Simulation summary

DFT (PBEsol) run on La₃Cu₂Sn₄ [C2/m], biaxially strained by +1% in the (100) plane finished: cell volume per atom = 25.9 Å³/atom
DFT (PBEsol) run on Al₃N₂As [Cmc2₁], biaxially strained by +1.5% in the (001) plane finished: cell volume per atom = 13.7 Å³/atom
r2SCAN+rVV10 run on MnSnSe₄ [P2/m], FM configuration finished: cell volume per atom = 24.1 Å³/atom
HSE06+D3 run on C₆H₁₂N₂O₄ [P1̄], P = 2 GPa finished: cell volume per atom = 7.5 Å³/atom; vs expt.: C6H12N2O4 (P-1) at ambient pressure: volume 8.17 Å³/atom (120 K, diffraction)
r2SCAN meta-GGA run on Pb₂Zn₂SSe₃ [R3m] finished: cell volume per atom = 28.5 Å³/atom
LAK run on TaSn [F4̄3m] finished: cell volume per atom = 33.4 Å³/atom
MACE-MPA-0+D3(BJ) (machine-learned potential) run on TeAsI [Pm], Pm chemical order, 67% hetero-pairs (remark: doubtful) finished: cell volume per atom = 31.4 Å³/atom
r2SCAN meta-GGA run on Fe2PtPdNi4 [P4/mmm] finished: cell volume per atom = 12.2 Å³/atom
DFT-LDA run on TaRuCo [P6₃/mmc] finished: cell volume per atom = 13.2 Å³/atom
DFT (PBEsol) run on β-magnesium molybdate [C2/m], biaxially strained by -0.75% in the (001) plane finished: cell volume per atom = 13.2 Å³/atom; vs expt.: unstrained MgMoO4 (C2/m): volume 13.23 Å³/atom (293 K, diffraction)
DFT (PBEsol) run on Cu₄As₆N₁₂O [I4̄3m], P = 9 GPa finished: cell volume per atom = 12.0 Å³/atom
PET-OMAD-S (machine-learned potential) run on Cs₂Se₅ [C2/m] finished: cell volume per atom = 33.0 Å³/atom
DFT-LDA run on CsLuTe₂ [P6₃/mmc] finished: cell volume per atom = 35.3 Å³/atom
r2SCAN+rVV10 run on Fe₂Au₅Si [Pbam] (remark: not the ground state) finished: cell volume per atom = 15.9 Å³/atom
r2SCAN meta-GGA run on Cd₃Zn₃S₂Se₄ [Pm] finished: cell volume per atom = 24.5 Å³/atom
HSE06 hybrid DFT run on Ba₂IrO₄ [I4/mmm] finished: cell volume per atom = 15.1 Å³/atom
PET-OMAD-S (machine-learned potential) run on LaPt₂Sn₂ [P4/nmm] finished: cell volume per atom = 22.3 Å³/atom
SevenNet-l3i5 (machine-learned potential) run on ScGaAl₂N₄ [P1] finished: cell volume per atom = 11.8 Å³/atom
BEEF-vdW run on Ta₃MoW₂C₃ [P3m1] finished: cell volume per atom = 13.3 Å³/atom
SOGGA run on VPt₃ [Pmmn] finished: cell volume per atom = 14.2 Å³/atom; vs expt.: VPt3 (Pm-3m): volume 14.49 Å³/atom (diffraction)
HSE06+D3 run on C₆H₃I₃ [P2₁2₁2₁], P = 3 GPa finished: cell volume per atom = 15.9 Å³/atom; vs expt.: C6H3I3 (P212121) at ambient pressure: volume 18.62 Å³/atom (161 K, diffraction)
DFT-LDA run on GeH₂Cl₂ [C2/m] (remark: doubtful: it relaxed to a cell whose proportions differ from the given one's by over 8%) finished: cell volume per atom = 18.7 Å³/atom
DFT (PBEsol) run on Li₂MnCl₄ [I4̄2m], biaxially strained by +0.8% in the (001) plane finished: cell volume per atom = 23.5 Å³/atom
rev-vdW-DF2 run on GeC [P63/mmc], -2.4% uniaxial strain along [0001] finished: cell volume per atom = 15.7 Å³/atom
PET-OMat-S (machine-learned potential) run on La3Cu [P4/mmm] finished: cell volume per atom = 30.3 Å³/atom
HSEsol+SOC run on NiTi₂Te₄ [C2/m] finished: cell volume per atom = 21.7 Å³/atom
HSE06 hybrid DFT run on BaBe₂MgB₂O₆F₂ [P3̄] finished: cell volume per atom = 10.1 Å³/atom
rev-vdW-DF2 run on Hf2VS6 [R-3], +1.5% biaxial strain in the (0001) plane finished: cell volume per atom = 20.7 Å³/atom
DFT-LDA run on In₈N₇Sb [P4̄m2] finished: cell volume per atom = 17.0 Å³/atom
PET-OMat-S (machine-learned potential) run on Co₃Sn₂S₂ [R3̄m], biaxially strained by -1% in the (101̄0) plane finished: cell volume per atom = 15.6 Å³/atom; vs expt.: unstrained Co3Sn2S2 (R-3m): volume 15.54 Å³/atom (diffraction)
DFT (PBEsol) run on MoSi2-type Au₂Al finished: cell volume per atom = 16.1 Å³/atom
PET-MAD-S 1.6 (machine-learned potential) run on MoWPt₄ [C2/m], biaxially strained by -0.8% in the (100) plane finished: cell volume per atom = 15.0 Å³/atom